{"compound": "TiNbSr2O6", "space_group": "I4/m", "method": "PBE", "ΔE_f [eV atom⁻¹]": -3.04}
{"compound": "NiRu2HfSi4", "space_group": "Pm", "method": "PBEsol", "ΔE_f [eV atom⁻¹]": -0.52}
{"compound": "SnCuAg2", "space_group": "Pmm2", "method": "PBE", "ΔE_f [eV atom⁻¹]": 0.06}
{"compound": "Al6P5As", "space_group": "P3m1", "method": "PET-OMAD-S (machine-learned potential)", "ΔE_f [eV atom⁻¹]": -0.54}
{"compound": "NbLaSn2O6", "space_group": "P4/mmm", "method": "MACE-MPA-0 (machine-learned potential)", "ΔE_f [eV atom⁻¹]": -1.93}
{"compound": "Ga2YLaS6", "space_group": "P4/mmm", "method": "SevenNet-l3i5 (machine-learned potential)", "ΔE_f [eV atom⁻¹]": -0.92}
{"compound": "Al2B2N3Sb", "space_group": "P3m1", "method": "SevenNet-0 (machine-learned potential)", "remark": "doubtful: it includes the strain energy of another functional's geometry", "ΔE_f [eV atom⁻¹]": -0.12}
{"compound": "B2 W0.5Mo0.5", "system": "P4/mmm starting geometry", "method": "PBEsol", "ΔE_f [eV atom⁻¹]": -0.01}
{"compound": "Ga2NbSbO8", "space_group": "Cm", "method": "r2SCAN+D3(BJ)", "remark": "doubtful: it includes the strain energy of another functional's geometry", "ΔE_f [eV atom⁻¹]": -2.13}
{"compound": "MoWC", "space_group": "Pna21", "method": "PBEsol", "remark": "doubtful: it includes the strain energy of another functional's geometry", "ΔE_f [eV atom⁻¹]": -0.15}
{"compound": "CuCoW2", "space_group": "P4/mmm", "method": "PBEsol", "ΔE_f [eV atom⁻¹]": 0.21}
{"compound": "BaCaF2Cl2", "space_group": "R3m", "method": "PBE+D3", "ΔE_f [eV atom⁻¹]": -3.44}
{"compound": "ZrWO4", "space_group": "P4/mmm", "method": "PBEsol", "ΔE_f [eV atom⁻¹]": -2.50}
{"compound": "ordered Zr0.5Ti0.5N", "space_group": "P-6m2", "method": "rSCAN", "remark": "doubtful: it includes the strain energy of another functional's geometry", "ΔE_f [eV atom⁻¹]": -1.86}
{"compound": "Pd2CaAs2", "space_group": "I4/mmm", "method": "revTPSS", "remark": "doubtful: it includes the strain energy of another functional's geometry", "ΔE_f [eV atom⁻¹]": -0.72}
{"compound": "ordered AsSbS1.5Te1.5", "space_group": "C2/m", "method": "LDA", "remark": "doubtful: it includes the strain energy of another functional's geometry", "ΔE_f [eV atom⁻¹]": -0.14}
{"compound": "Heusler SnMnNi2", "space_group": "Fm-3m", "method": "PBEsol", "ΔE_f [eV atom⁻¹]": -0.17, "lab value": "formation enthalpy -119 kJ/mol, or -0.308 eV per atom (give or take 0.03, by high-temperature direct reaction calorimetry)"}
{"compound": "TiSi3C4", "space_group": "R3m", "method": "PET-OMAD-S+D3(BJ) (machine-learned potential)", "ΔE_f [eV atom⁻¹]": -0.18}
{"compound": "AlTi4GeC2", "space_group": "P-6m2", "method": "r2SCAN+rVV10", "remark": "doubtful: it includes the strain energy of another functional's geometry", "ΔE_f [eV atom⁻¹]": -0.87}
{"compound": "PbSi5C5Sn", "space_group": "P3m1", "method": "rSCAN", "remark": "doubtful: it includes the strain energy of another functional's geometry", "ΔE_f [eV atom⁻¹]": 0.17}
{"compound": "ordered MoS1.5Se0.5", "space_group": "P3m1", "method": "PBE+D3(BJ)", "ΔE_f [eV atom⁻¹]": -0.92}
{"compound": "AlSn2N", "space_group": "P63/mmc", "method": "PET-OMAD-S (machine-learned potential)", "ΔE_f [eV atom⁻¹]": 0.32}
{"compound": "CuSiSb2", "space_group": "P4/mmm", "method": "PBE", "ΔE_f [eV atom⁻¹]": 0.48}
{"compound": "RuV2WO10", "space_group": "Pmn21", "method": "r²SCAN", "ΔE_f [eV atom⁻¹]": -1.95}